1. V5Mo2 in I4/mmm, at 10 GPa: GGA-PBEsol (remark: without LO-TO splitting) highest Γ-point phonon frequency 317 cm^-1
2. Pt2SO in Fmmm: r²SCAN DOS near EF (about ±0.4 eV) 0.154 states/eV per atom, Hill shear modulus 36.13 GPa, Hill-averaged Young's modulus 100.9 GPa, maximum zone-centre phonon frequency ω_max of the modelled cell 538.5 cm^-1, energy of mixing ΔE_mix (reference states: PtS and PtO, both in space group P42/mmc) 57.29 meV atom⁻¹, Poisson's ratio (Hill) 0.397
3. dicobalt carbide in Pnnm, biaxially strained by -1.5% in the (001) plane: GGA-PBEsol calculated energy band gap 0.00 eV
4. Ba2SrPbSe4 in P2/m, biaxially strained by +0.75% in the (001) plane: PET-OMat-S (machine-learned potential) atomic volume 34.2 Å^3/atom
5. La2PdSi in Amm2: r²SCAN (remark: doubtful) ρ(300 K) 167.9 μΩ cm
6. InGaAlN3 in P3m1, ε_[0001] = +1%, uniaxial: r²SCAN average lateral strain -0.203 %
7. Rh4Zn3Al in I4/mmm: GGA-PBEsol wavenumber of the lowest-lying optical phonon at the Brillouin zone centre (negative if imaginary) 129.4 cm^-1
8. Cd3Hg2Te5 in R3m: r²SCAN (remark: without LO-TO splitting) highest Γ-point phonon frequency 154 cm^-1
9. In2Al2N3Sb in Cm: PET-MAD-S 1.6 (machine-learned potential) atomic volume 16.8 Å^3/atom
10. TiPd in Pmma, constrained to the TiAg lattice: rMS-RPBEl DOS near EF (about ±0.2 eV) 1.202 states/eV per atom, ⟨vF⟩ 2.660 10⁵ m/s
11. orthorhombic BaF2 in Pnma: GGA-PBEsol atomic volume 17.4 Å^3/atom [lab value: BaF2 (Fm-3m): volume 19.86 Å³/atom (diffraction)]
12. ordered Si0.5Sn0.25Ge0.25 in Fmm2: GFN1-xTB (tight binding) maximum zone-centre phonon frequency ω_max of the modelled cell 468.3 cm^-1